DFT results

In the lab, GeO2 (P42/mnm) shows a volume of 9.26 Å³/atom (diffraction). We ran rigid-ion Morse (force field) on β-quartz GeO2 and found that its V/N is 17 A^3/atom.
When Ba2TiSnO6 (P4/mmm) (-2.4% biaxial strain in the (100) plane) is calculated with PBE, the V/N is 13 A^3/atom.
We ran PET-MAD-S 1.6 (machine-learned potential) on HfZrO4 (P2_1/m) (-1.5% biaxial strain in the (010) plane) and found that its V/N is 11 A^3/atom.
We ran PBE on Sc2AlGaN4 (P-1) (P-1 order with 60% unlike pairs) and found that its V/N is 10 A^3/atom.
In the lab, LiBr (Fm-3m) shows a volume of 20.81 Å³/atom (diffraction). When rock-salt LiBr is calculated with r2SCAN, the V/N is 20 A^3/atom.
When MgZnSn2O6 (R3) (-0.75% biaxial strain in the (0001) plane) is calculated with PBEsol, the V/N is 11 A^3/atom.
When MnPtCuNi5 (Pmmm) is calculated with SevenNet-0 (machine-learned potential), the V/N is 12 A^3/atom.
When Al2BN3 (P6_3mc) is calculated with r2SCAN, the V/N is 9 A^3/atom.
We ran r2SCAN on TaP (I41md) and found that its V/N is 16 A^3/atom.
In experiments on LiZn (Fd-3m), the volume is 15.14 Å³/atom (diffraction). We ran r2SCAN on LiZn (Pm-3m) and found that its V/N is 14 A^3/atom.
When HgSCl (P21/m) is calculated with PET-OMat-S+D3(BJ) (machine-learned potential), the V/N is 25 A^3/atom.
We ran LDA on ScLaBiAlO6 (R3) and found that its V/N is 12 A^3/atom.
When Ni3V2Sb4 (P63/mmc) is calculated with PBE, the V/N is 18 A^3/atom.
We ran PBE+D3(BJ) on CaCdBr4 (P2/m) (+1.5% uniaxial strain along [001]) and found that its V/N is 31 A^3/atom.
We ran r2SCAN on Sn2SiGe3 (P3m1) (-1.5% biaxial strain in the (0001) plane) and found that its V/N is 26 A^3/atom.
We ran LDA on MgCdS2 (P3m1) and found that its V/N is 23 A^3/atom.